DFT results

orthorhombic Cr1 F7 Na2 Ni1 [Imma] by GGA-PBEsol (remark: not the ground state) => theoretical largest eigenvalue gap in the neighborhood of the Fermi level 1.128 eV, theoretical electronic gap between occupied and empty levels 1.128 eV
tetragonal As2 Ca1 K2 Mg1 [P-4m2], Si_As, 1-in-8 replacement by DD-r²SCANH => theoretical largest eigenvalue gap in the neighborhood of the Fermi level 1.487 eV, theoretical electronic gap between occupied and empty levels 1.487 eV, net μ_spin per cell 1 μ_B, largest local magnetic moment (spin contribution) 0.464 μ_B
orthorhombic Al3 Ga5 Sb8 [Cmm2] by GGA-PBEsol => theoretical largest eigenvalue gap in the neighborhood of the Fermi level 0.377 eV, theoretical electronic gap between occupied and empty levels 0.377 eV
monoclinic Ge3 Se1 Sn1 Te3 [Pm], Vac_Ge⁰ (site 2 of 3), 32 atoms per supercell by HSE => theoretical largest eigenvalue gap in the neighborhood of the Fermi level 0.405 eV, theoretical electronic gap between occupied and empty levels 0.000 eV
tetragonal Ca1 O2 Sr1 [P4/mmm], Vac_O⁰ (next to 4 Ca and 2 Sr), 32 atoms per supercell by TASK => theoretical largest eigenvalue gap in the neighborhood of the Fermi level 2.935 eV, theoretical electronic gap between occupied and empty levels 1.603 eV
trigonal Pt5 S4 Se6 [P-3m1], Pt_i⁰, 60 atoms per supercell by HISS => theoretical largest eigenvalue gap in the neighborhood of the Fermi level 0.366 eV, theoretical electronic gap between occupied and empty levels 0.366 eV
α-tin monosulfide [Pnma], Na_Sn, 1-in-16 replacement by rSCAN => theoretical largest eigenvalue gap in the neighborhood of the Fermi level 0.967 eV, theoretical electronic gap between occupied and empty levels 0.000 eV; vs experiment: undoped SnS (orthorhombic, Pnma): band gap 1.1 eV (approximate)
hexagonal lanthanum lutetium oxide (LaLuO3) [P63/mmc], Vac_Lu⁰, 30 atoms per supercell by r²SCAN => theoretical largest eigenvalue gap in the neighborhood of the Fermi level 3.016 eV, theoretical electronic gap between occupied and empty levels 0.000 eV; vs experiment: LaLuO3 (Pnma): optical gap 5.6 eV (at an unstated temperature, on a single crystal)